Computed values

Within SevenNet-l3i5 (machine-learned potential), LaRe3Si2 (P6/mmm, hexagonal) (remark: doubtful: it relaxed to a cell whose proportions differ from the given one's by over 8%) is found to have a bulk modulus of 208 GPa. Within PBE, Ga3AsSb2 (Imm2, orthorhombic) is found to have a longest distance from Ga to its first shell of neighbours of 2.689 Å. Within SevenNet-0 (machine-learned potential), LaThW2B8 (Amm2) (+1.5% biaxial strain in the (001) plane, other dimensions held) is found to have an energy relative to the unstrained cell of 5.917 meV/atom and a mean in-plane stress, positive in tension of 5.295 GPa. full-Heusler MnCo2Si was studied in SevenNet-l3i5 (machine-learned potential) (remark: without LO-TO splitting), where its highest zone-center phonon equals 303 cm-1. Within PET-OMat-S (machine-learned potential), Ti3Mo3Co7 (R3m, rhombohedral) is found to have a volume of 12.7 Å³/atom. Within HSE06, a two-dimensional (2D) nanosheet of GeS2 is found to have an electron affinity of 3.92 eV. Within revPBE, wurtzite CuCl (P63mc) (remark: without LO-TO splitting) is found to have a highest zone-center phonon of 229 cm-1. In the lab, CuCl (F-43m) shows a highest zone-centre phonon of 166 cm⁻¹ (4.2 K, inelastic neutron scattering). Within MACE-MPA-0 (machine-learned potential), CoMnNiS4 (Imma, orthorhombic) is found to have a shear modulus (Hill average) of 43.65 GPa and a Young's modulus (Hill average) of 115.3 GPa.